Calculated properties

We ran PBEsol on tetragonal V3Ru2 (P4/mmm) (biaxially strained by +2% in the (110) plane) and found that its near-Fermi-level density of states (DOS, window half-width ≈ 0.2 eV) is 1.191 states/eV per atom and its average in-plane stress (σ_xx + σ_yy)/2 (tensile > 0) is 7.279 GPa.
We ran r2SCAN on Ru5Ga3 (Cmmm) and found that its magnetization M is 0.28 μB per atom.
We ran r2SCAN on tetragonal VCoGe2 (P4/nmm) (biaxially strained by -0.5% in the (001) plane) and found that its computed E_g is 0.00 eV.
We ran MACE-MPA-0 (machine-learned potential) on tetragonal Ca2ScPd4Ge3 (P-4m2) and found that its mean atomic volume is 19.7 A^3/atom.
When tetragonal CaLiSb2 (I4/mmm) (fixed CaMgSb2 cell) is calculated with PBEsol, the near-Fermi-level density of states (DOS, window half-width ≈ 0.2 eV) is 0.644 states/eV per atom.
When triclinic C14H14N4O4 (P-1) (under 1 GPa) is calculated with rVV10 (remark: doubtful), the electron effective mass m* is 2.98 m0.
We ran SevenNet-0 (machine-learned potential) on orthorhombic FeMoB2 (Amm2) and found that its bulk modulus K is 250 GPa.
When Sr2CoVO6 (Fm-3m) is calculated with PET-MAD-S 1.6 (machine-learned potential), the lowest ω_opt(Γ) (< 0 if imaginary) is 84.92 1/cm.
When perovskite potassium nickel trifluoride (Pm-3m) (biaxially strained by -1.5% in the (001) plane) is calculated with PBEsol, the electron effective mass m* is 2.35 m0.
When tetragonal Sc3HfZn4 (P4/mmm) is calculated with HSE06, the bulk modulus K is 87 GPa.
When orthorhombic carbon disulfide (Cmce) (under 1.5 GPa) is calculated with r2SCAN+rVV10, the mean atomic volume is 22.0 A^3/atom.
We ran PBEsol on tetragonal GeZrTi2O8 (P422) and found that its mean atomic volume is 9.9 A^3/atom.
We ran rSCAN on RbLiGeF6 (P312) and found that its electron effective mass m* is 0.67 m0.
We ran EAM (force field) on orthorhombic W3Mo2 (Fmmm) and found that its mean atomic volume is 15.8 A^3/atom.
We ran HSE06 on tetragonal Pb3MgS4 (P4/mmm) and found that its computed E_g is 0.82 eV.
In the lab, EuCuAs (P63/mmc) shows an ordered moment of 6.95 μB (for Eu, at 1.5 K, by neutron diffraction, on a powder). When EuCuAs (I41md) is calculated with HSE06, the near-Fermi-level density of states (DOS, window half-width ≈ 0.2 eV) is 0.092 states/eV per atom, the spin polarization near the Fermi level is 99.27 % and the largest local spin magnetic moment μ_spin is 6.689 Bohr magnetons.
When tetragonal Pb3HgSe4 (P4/mmm) is calculated with PET-OMAD-S (machine-learned potential), the shear modulus (VRH average) is 20.51 GPa, the Young's modulus (Voigt–Reuss–Hill average) is 54.25 GPa, the elastic stiffness coefficient c11 is 76.22 GPa, the elastic stiffness coefficient c12 is 50.52 GPa, the elastic stiffness coefficient c13 is 24.82 GPa and the elastic stiffness coefficient c33 is 106.2 GPa.
When trigonal RbCrS2O8 (P-3) is calculated with r2SCAN (remark: doubtful), the hole effective mass m_h* harmonically averaged over directions is 7.823 m0.
We ran r2SCAN on tetragonal lithium thioantimonate (I4/mmm) (under 4.5 GPa) and found that its unit-cell parameter a is 5.109 Å, its c is 9.998 Å, its density is 3.446 g/cm^3, its average distance from each atom to its closest neighbor is 2.467 Å, its shortest Li–neighbor distance in the first coordination shell is 2.499 Å and its d_max from Li to its first coordination shell is 2.605 Å.
We ran PBEsol on CdSc2O4 (Fd-3m) (at 4 GPa) and found that its hole effective mass m_h* harmonically averaged over directions is 0.856 m0, its shear modulus (VRH average) is 55.11 GPa, its Young's modulus (Voigt–Reuss–Hill average) is 149.3 GPa, its elastic stiffness coefficient c11 is 216.9 GPa and its elastic stiffness coefficient c12 is 148.0 GPa.
When NaBiS2 (P4/mmm) is calculated with r2SCAN+rVV10, the mean atomic volume is 22.5 A^3/atom.
When monoclinic Pd5Ag (C2/m) is calculated with PBEsol, the mean atomic volume is 14.9 A^3/atom.
When orthorhombic InGa2Sc3N6 (Amm2) (biaxially strained by -1% in the (001) plane) is calculated with HSE06, the computed E_g is 1.48 eV.
When orthorhombic Mn3Co4Ge (Cmcm) is calculated with PET-OMat-S (machine-learned potential), the transverse acoustic velocity v_T in polycrystalline form is 3.378 km/s and the elastic-constant Debye temperature T_D is 496.7 K.
We ran PBEsol on LaAuZnAs2 (P3m1) (remark: without LO-TO splitting) and found that its highest optical phonon frequency at Γ is 193 1/cm.
When AlB2-type tantalum diboride (sheared by +2.4% between the [0001] and [11-20] axes) is calculated with PET-OMat-S (machine-learned potential), the energy relative to the unstrained structure is 3.791 meV per atom and the shear stress τ is 5.419 GPa.
When monoclinic C4N4O4Ge (P21/c) is calculated with rVV10, the mean atomic volume is 14.2 A^3/atom.
When Cr7Ga (I4/mmm) is calculated with LDA, the magnetization M is 0.00 μB per atom.
We ran HSE06 on BaCrO4 (Pnma) and found that its 50th-percentile optical transition energy is 7.877 eV.
When rhombohedral Ti3Co4Pt (R-3m) is calculated with PBEsol (remark: without LO-TO splitting), the highest optical phonon frequency at Γ is 325 1/cm.
When tetragonal Ni5Ag4 (I4/mmm) (fixed Pd5Ag4 cell) is calculated with LDA, the near-Fermi-level density of states (DOS, window half-width ≈ 0.2 eV) is 1.457 states/eV per atom, the spin polarization near the Fermi level is -72.41 % and the largest local spin magnetic moment μ_spin is 0.572 Bohr magnetons.
We ran SevenNet-0 (machine-learned potential) on tetragonal SrCuSe2 (P4/mmm) and found that its elastic stiffness coefficient c44 is 14.11 GPa, its isotropic Poisson ratio (VRH) is 0.390, its polycrystalline longitudinal sound velocity is 3.427 km/s, its transverse acoustic velocity v_T in polycrystalline form is 1.457 km/s and its elastic-constant Debye temperature T_D is 166.7 K.